Simulation summary

At the r2SCAN level, monoclinic Pd₂Cu₂Ag₇ (C2/m) shows a formation energy from the elements of 0.0 eV/atom. At the r2SCAN level, triclinic La₃IrPd (P1̄) shows a formation energy from the elements of -0.7 eV/atom. According to r2SCAN, trigonal Sc₃Pd₄In₂ (P3̄m1) has a formation energy from the elements of -0.8 eV/atom. At the r2SCAN+U level, orthorhombic iron orthovanadate (Pnc2) shows a formation energy from the elements of -2.0 eV/atom. As measured, FeVO4 (P-1) has a formation enthalpy of -277.72 kcal/mol (298 K). According to r2SCAN, tetragonal Mg₂Rh₄SnGe (P4/mmm) has a formation energy from the elements of -0.6 eV/atom. At the r2SCAN+rVV10 level, InSb-IV (Cmcm) shows a formation energy from the elements of -0.1 eV/atom. When InSb (F-43m) is measured, the formation enthalpy is -31.13 kJ/mol (298 K). At the r2SCAN level, β-MoSi2 (P6222) shows a formation energy from the elements of -0.4 eV/atom. In the lab, MoSi2 (I4/mmm) shows a formation enthalpy of -132 kJ/mol (298 K, Knudsen effusion). At the r2SCAN+rVV10 level, BaAgCuSe2 (Cmme) shows a formation energy from the elements of -1.0 eV/atom. At the r2SCAN+U+rVV10 level, monoclinic Na₃Fe₂Cl₈ (C2/m) shows a formation energy from the elements of -1.5 eV/atom. According to r2SCAN+rVV10, orthorhombic KCuCm₂Se₄ (Cmcm) has a formation energy from the elements of -1.7 eV/atom. At the r2SCAN level, K3(BF4)F2 (Cmc21) shows a formation energy from the elements of -3.1 eV/atom. According to r2SCAN, tetragonal Au₂F (P4/nmm) has a formation energy from the elements of -0.5 eV/atom. According to r2SCAN+rVV10, tetragonal Rb₄IrSbCl₁₂ (P4/mmm) has a formation energy from the elements of -1.6 eV/atom. According to r2SCAN, Pd9PtSn2 (P4/mmm) has a formation energy from the elements of -0.3 eV/atom. At the r2SCAN+rVV10 level, orthorhombic Ba₂ZnPuS₅ (Cmc2₁) shows a formation energy from the elements of -1.9 eV/atom. At the r2SCAN+rVV10 level, monoclinic Rb₂NaYCl₆ (P2₁/c) shows a formation energy from the elements of -2.5 eV/atom. At the r2SCAN level, monoclinic Li₃Ca₂TaSe₆ (C2/m) shows a formation energy from the elements of -1.5 eV/atom. According to r2SCAN, monoclinic SrMg₃Ag (P2₁/m) has a formation energy from the elements of -0.1 eV/atom. According to r2SCAN, monoclinic Sc₂SiC (C2/c) has a formation energy from the elements of -0.7 eV/atom. At the r2SCAN level, RbBe2AsH2 (Cmcm) shows a formation energy from the elements of -0.4 eV/atom. According to r2SCAN, Ti2W4Al3C3 (C2/c) has a formation energy from the elements of -0.4 eV/atom. At the r2SCAN level, cubic Mn₂NbSi (Fm3̄m) shows a formation energy from the elements of -0.2 eV/atom. According to r2SCAN, Mg4AgAu5 (P4/mmm) has a formation energy from the elements of -0.5 eV/atom. At the r2SCAN level, hexagonal ScAl₂B₆ (P6/mmm) shows a formation energy from the elements of -0.3 eV/atom.